Calculated properties

V3Co (space group Pm-3n), Ir substituting for V, 1 in 24 | TM | electronic density of states near the Fermi level (within about 0.4 eV) 1.088 states/eV per atom
tetragonal Zr4TiN5 (space group No. 87), neutral native N interstitial, supercell size: 30 atoms | r²SCAN+SOC | electronic density of states near the Fermi level (within about 0.4 eV) 0.333 states/eV per atom
orthorhombic Sc2ZrNi4Si4 (space group No. 71), Ge incorporated on the Si sublattice (9-fold site), 25% Ge doping | AM05 | electronic density of states near the Fermi level (within about 0.4 eV) 0.516 states/eV per atom
trigonal Ta3MoGa2C2 (space group No. 156), Li incorporated on the Ga sublattice (next to 6 Ga and 6 Ta), 1 out of 8 | GGA-PBEsol | electronic density of states near the Fermi level (within about 0.4 eV) 0.410 states/eV per atom
trigonal Ru2Cu7Al3 (space group No. 156) | r²SCAN+SOC | electronic density of states near the Fermi level (within about 0.4 eV) 0.460 states/eV per atom
SrRu2IrGa4 (space group R-3m), Pt substituting for Ir, 1 in 4 | HSE12s | electronic density of states near the Fermi level (within about 0.4 eV) 0.408 states/eV per atom
trigonal Al5BN3As3 (space group No. 156), neutral antisite B on the Al sublattice (site 1 of 5), supercell size: 48 atoms | HSE12s | electronic density of states near the Fermi level (within about 0.4 eV) 0.098 states/eV per atom
L12 Ni3Fe (space group Pm-3m) | r²SCAN | electronic density of states near the Fermi level (within about 0.4 eV) 0.546 states/eV per atom | near-E_F spin polarization -55.21 % | largest local magnetic moment (spin contribution) 3.304 μ_B; vs lab value: ordered moment = 2.97 μB (for Fe, neutron diffraction)
monoclinic Mg11YCu (space group No. 12), neutral antisite Y on the Cu sublattice, supercell size: 52 atoms | AM05 | electronic density of states near the Fermi level (within about 0.4 eV) 0.494 states/eV per atom
tetragonal Sc4TiN5 (space group No. 139), neutral vacancy on the Ti sublattice, supercell size: 50 atoms | HSE | electronic density of states near the Fermi level (within about 0.4 eV) 0.073 states/eV per atom
hexagonal Nb4AgSnC2 (space group No. 187), neutral vacancy on the Ag sublattice, supercell size: 32 atoms | r²SCAN+D3(BJ) | electronic density of states near the Fermi level (within about 0.4 eV) 0.532 states/eV per atom
trigonal Ti2MoAl8Ni (space group No. 156) | r²SCAN | electronic density of states near the Fermi level (within about 0.4 eV) 0.557 states/eV per atom